First-principles data

Within HSE06, the (11-20) surface of ZnGa4As4S (R3m) (7.9 Å film) is found to have a theoretical E_g^dir of 2.123 eV.
Within HSE06, the Sn2Ge3SeTe4(100) surface (No. 44) (8.4 Å thick) is found to have a theoretical E_g^dir of 0.670 eV.
Within optB86b-vdW, the ZnCaSi(11-20) surface (No. 194) (10.4 Å thick) is found to have a theoretical E_g^dir of 0.416 eV.
Within HISS, the SnPb3Se2Te2(010) surface (No. 8) (11.0 Å thick) is found to have a theoretical E_g^dir of 1.030 eV.
Within HISS, the AgLuTe2(100) surface (No. 113) (3.4 Å thick) is found to have a theoretical E_g^dir of 2.048 eV.
the TlBaAs(11-20) surface (No. 156) (11.5 Å thick) was studied in HSE06, where its theoretical E_g^dir equals 1.231 eV.
Within HSE06, the InSbTe2(11-20) surface (No. 160) (10.7 Å thick) is found to have a theoretical E_g^dir of 0.447 eV.
A two-dimensional crystal of MoSSe (No. 58) (number of layers: 3) was studied in HISS+SOC, where its theoretical E_g^dir equals 2.007 eV and its directionally averaged hole effective mass (harmonic mean) equals 0.971 m₀.
the Cu2CaGeS4(100) surface (No. 121) (14.5 Å thick) was studied in SG4, where its theoretical E_g^dir equals 1.288 eV.
Within HSE06, the (11-20) surface of NaGeBiTe3 (P3m1) (8.6 Å film) is found to have a theoretical E_g^dir of 1.633 eV.
Within HSE06, the CuYMgP2(11-20) surface (No. 156) (8.0 Å thick) is found to have a theoretical E_g^dir of 1.755 eV.
Within HSE06, the TiZrMgO5(100) surface (No. 12) (10.0 Å thick) is found to have a theoretical E_g^dir of 4.420 eV.
Ag2BaTe2 (No. 62) was studied in HSE06, where its theoretical E_g^dir equals 1.548 eV.
the ZnNaKO2(001) surface (No. 15) (8.9 Å thick) was studied in HSE12, where its theoretical E_g^dir equals 3.395 eV.
In experiments on bulk CaCl2 (Pnnm), the band gap is 10.5 eV (single crystal, XPS and quantum yield). Within HSEsol, the tetragonal calcium dichloride(101) surface (10.4 Å thick) is found to have a theoretical E_g^dir of 6.278 eV.
When bulk Hg4CdTe5 (alloy, F-43m) is measured, the band gap is 0.15 eV (295 K, standard empirical value). the Hg4CdTe5(100) surface (No. 44) (9.2 Å thick) was studied in HISS (remark: doubtful: the cells may differ in a second way, such as a distortion that only some of them made, so their differences needn't come from the stated change), where its theoretical E_g^dir equals 1.668 eV.